First-principles data

According to r²SCAN, helium at an interstitial site in Ca3CrN3 (No. 176) has a change of the cell's net moment with one He atom added of 2 μB.

At the r2SCAN+rVV10 level, Sc4AlZrN4 (P63/mmc) shows a net moment of 0.00 μB/atom.

At the r²SCAN level, the (114) surface of Nb5Si3 (I4/mcm) shows a surface energy of 2.56 J/m2.

According to HSE06, Mg3In2Cl8 (No. 194) has a calculated band gap of 3.70 eV.

According to HSE06, Mg4ZnO5 (No. 166) has a volume of 9.4 Å³/atom.

According to r²SCAN, SrCaHf2O6 (No. 137) has a density of 7.30 g/cm³ and a cohesive energy of 7.01 eV/atom.

At the r2SCAN+rVV10 level, CsTbMgTe3 (Cmcm) (remark: 4f moments left out) shows a net moment of 0.00 μB/atom.

Experimentally, Sb2Te3 (R-3m) has a bulk modulus of 30.2 GPa (powder, high-pressure X-ray diffraction). According to r2SCAN+rVV10, Sb2Te3 (antimony(III) telluride) (No. 51) has a bulk modulus of 31 GPa.

According to r²SCAN, Sc6Ta3C6S2Cl (No. 164) has a bulk modulus of 168 GPa.

According to the study of a defect in HSE06 (with r2SCAN+rVV10's lattice and size correction), a missing sulfur atom in Cu2CdSiSe2S2 (No. 31) has a defect's acceptor level by HSE06, above the valence-band top of 1.45 eV and a distance of the anion vacancy's deepest level from a band edge, by HSE06 of 0.46 eV.

According to optB86b-vdW, Nb2SiSe4Cl3 (No. 146) has a net moment of 0.00 μB/atom.

At the r²SCAN level, CoNi3P8 (R-3) shows an energy of formation of -0.41 eV/atom.

According to r²SCAN, the LiSrLa3ZnSb2O12 (0001) surface (No. 146) has a surface energy of 0.92 J/m2.

At the HSE06 level, KBaCuSnSe4 (No. 23) shows a calculated band gap of 1.95 eV.

At the r²SCAN level, WCo5NiAl (No. 123) shows a bulk modulus of 203 GPa.

According to r²SCAN, the Ti16WRu15 (210) surface (No. 225) has a surface energy of 3.11 J/m2.